Computed values

In2AlP3 (space group Imm2), temperature: 300 by r²SCAN → κ_L,c(300 K) from DFT (r2SCAN) + phonon BTE 29.82 W m⁻¹ K⁻¹
Sr2LaAgF8 (space group I4/mmm) by r²SCAN → cell volume per atom 16.1 Å³/atom
Zn2TeS (space group Cm) by r²SCAN → computed band gap E_g 1.61 eV [experiment: ZnS0.5Te0.5 (alloy): band gap = 2.36 eV]
La4Ga2O9 (space group P21/c) by r2SCANh → cell volume per atom 16.3 Å³/atom [experiment: volume = 16.34 Å³/atom (diffraction)]
monoclinic In5As3S3 (space group Cm, no. 8) by r²SCAN → net magnetization 0.00 μB per atom
trigonal CsK2HoP2O8 (space group P-3m1, no. 164) by r²SCAN → ΔE_f -2.83 eV per atom
monoclinic V2TaN3 (space group C2/m, no. 12) by r²SCAN → maximum local moment m_max 1.61 μ_B, magnetisation μ_0M 0.00 T, min(E_non-FM) − E_FM -226 meV per magnetic atom
tetragonal Ga2MgSiN4 (space group I-42m, no. 121) by PBEsol, with HSE06's band energies → electron weighted mobility μ_w (mobility × DOS mass^(3/2)) 110 cm²/(V s), mobility of electrons parallel to the crystallographic c axis 620 cm²/(V s)